Computed values

With HSE06, we obtain for BeGaAlTe4 (I-4) (+0.8% biaxial strain in the (001) plane) (remark: without LO-TO splitting) a top optical phonon of 452 cm-1.

Calculations on V6NiPt (Pm-3) with HSE06 (remark: without LO-TO splitting) yield a top optical phonon of 294 cm-1.

With r2SCAN, we obtain for FrAu2CuS2 (C2/m, #12) (remark: without LO-TO splitting) a top optical phonon of 391 cm-1.

Calculations on Zn4SeS2Te (Cm, #8) (under uniaxial strain of +3.6% in the [100] direction) with Stillinger-Weber (force field) (remark: without LO-TO splitting) yield a top optical phonon of 426 cm-1.

With MACE-MPA-0+D3(BJ) (machine-learned potential), we obtain for InGa5Sb6 (P3m1) (remark: without LO-TO splitting) a top optical phonon of 208 cm-1.

With PBEsol, we obtain for GaInNAs (Pmn21) (-2% biaxial strain in the (001) plane) (remark: without LO-TO splitting) a top optical phonon of 571 cm-1.

With PBEsol, we obtain for KRbTeSe (P3m1, #156) (remark: without LO-TO splitting) a top optical phonon of 204 cm-1.

With HISS, we obtain for Mn3Ga (Fm-3m, #225) (remark: without LO-TO splitting) a top optical phonon of 209 cm-1.

Calculations on Ba2MgIn3 (Cm, #8) ((001)-plane biaxial strain: +1.5%) with SevenNet-l3i5 (machine-learned potential) (remark: without LO-TO splitting) yield a top optical phonon of 182 cm-1.

With PET-MAD-S 1.6 (machine-learned potential), we obtain for ordered Mg0.5Hg0.5Te (Pmn2_1, #31) (under 3 GPa) (remark: without LO-TO splitting) a top optical phonon of 291 cm-1.

Calculations on MgCuAl (Imma, #74) (under 10 GPa) with EAM (force field) (remark: without LO-TO splitting) yield a top optical phonon of 418 cm-1.

Calculations on Pb2FeWO6 (Fm-3m, #225) (lattice parameters set to Ba2FeWO6 values) with PBEsol (remark: without LO-TO splitting) yield a top optical phonon of 739 cm-1.

Calculations on IrAuCu2 (R3m, #160) with HSE06 (remark: without LO-TO splitting) yield a top optical phonon of 234 cm-1.

Calculations on Li2AcInSe3S (Cm, #8) with PBEsol (remark: without LO-TO splitting) yield a top optical phonon of 366 cm-1.

Calculations on Cs4BeSb2 (R-3m, #166) with PET-OMat-S (machine-learned potential) (remark: without LO-TO splitting) yield a top optical phonon of 675 cm-1.

Experiment gives unstrained AlSb (F-43m) a highest zone-centre phonon of 319 cm⁻¹ (infrared reststrahlen reflectivity). With LDA, we obtain for zinc-blende AlSb (+2.25% shear deformation between [110] and [001]) (remark: without LO-TO splitting) a top optical phonon of 318 cm-1.

Calculations on Ba2Ca2SiGeTe8 (Pm, #6) with r2SCAN (remark: without LO-TO splitting) yield a top optical phonon of 371 cm-1.

Calculations on MgZn3SeTe2S (Pm) with r2SCAN (remark: without LO-TO splitting) yield a top optical phonon of 365 cm-1.

With SevenNet-l3i5 (machine-learned potential), we obtain for Ba3Au2Zn2As4 (P-3m1, #164) (remark: without LO-TO splitting) a top optical phonon of 165 cm-1.

With GAM, we obtain for SrCu2Se2 (P-3m1, #164) (remark: without LO-TO splitting) a top optical phonon of 169 cm-1.

Calculations on ordered Cd0.75Zn0.25O (Pm, #6) (+3.6% shear deformation between [001] and [010]) with PET-OMAD-S (machine-learned potential) (remark: without LO-TO splitting) yield a top optical phonon of 496 cm-1.

With PBEsol, we obtain for ZnIn2TiO6 (R3, #146) (under uniaxial strain of -4.5% in the [0001] direction) (remark: without LO-TO splitting) a top optical phonon of 669 cm-1.

Calculations on Sn2Ge2STe3 (R3m, #160) with r2SCAN (remark: without LO-TO splitting) yield a top optical phonon of 211 cm-1.

Calculations on Nb3Ru (Fm-3m, #225) with AM05 (remark: without LO-TO splitting) yield a top optical phonon of 240 cm-1.

With r2SCAN, we obtain for YbNi2Si2 (I4/mmm, #139) ((100)-plane biaxial strain: -0.75%) (remark: without LO-TO splitting) a top optical phonon of 389 cm-1.

With r2SCAN, we obtain for MgB2GeO6 (R-3, #148) (remark: without LO-TO splitting) a top optical phonon of 1251 cm-1.

As measured, unstrained Si (4-layer polytype, P63/mmc) has a highest zone-centre phonon of 516 cm⁻¹ (powder, Raman at room temperature). Calculations on hexagonal diamond Si (P6_3/mmc, #194) (+1.5% shear deformation between [1-100] and [0001]) with PET-MAD-S 1.6 (machine-learned potential) (remark: without LO-TO splitting) yield a top optical phonon of 509 cm-1.

With PBEsol, we obtain for Na2Be2PAs (P-6m2) (remark: without LO-TO splitting) a top optical phonon of 628 cm-1.

As measured, PtO2 (α, P-3m1) has a highest zone-centre phonon of 560 cm⁻¹ (Eg, highest of Raman-active modes only, Raman scattering). Calculations on CaCl2-type PtO2 with WC (remark: without LO-TO splitting) yield a top optical phonon of 704 cm-1.

With HSE12s, we obtain for ordered Zr2.5Ti0.5Sn (I4/mmm, #139) (+4.5% shear deformation between [001] and [110]) (remark: without LO-TO splitting) a top optical phonon of 209 cm-1.

Calculations on MgCu2HfTe4 (I-42m, #121) with PBEsol (remark: without LO-TO splitting) yield a top optical phonon of 244 cm-1.

With r2SCAN, we obtain for CuSn2 (Pnnm, #58) (lattice parameters set to AuSn2 values) (remark: without LO-TO splitting) a top optical phonon of 157 cm-1.